- KNi₂O₄ (R3̄m, no. 166): r²SCAN+U average volume per atom 12.5 Å^3/atom
- Li₇Al₁₂ (F4̄3m, no. 216): r2SCAN average volume per atom 19.1 Å^3/atom
- perovskite CaCrO₃: r2SCAN average volume per atom 10.4 Å^3/atom
- NaLi(BF₄)₂ (P2₁/c, no. 14): r²SCAN0 average volume per atom 11.4 Å^3/atom
- NdAgTe₂ (P3̄m1, no. 164): HSEsol average volume per atom 29.2 Å^3/atom
- CdGeO3 (P41): r2SCAN average volume per atom 19.5 Å^3/atom [lab value: CdGeO3 (C2/c): volume 13.41 Å³/atom (diffraction)]
- Sn2SeS3 (Pm): r²SCAN+rVV10 average volume per atom 23.9 Å^3/atom
- YAgAl (Imm2, no. 44): r2SCAN average volume per atom 21.5 Å^3/atom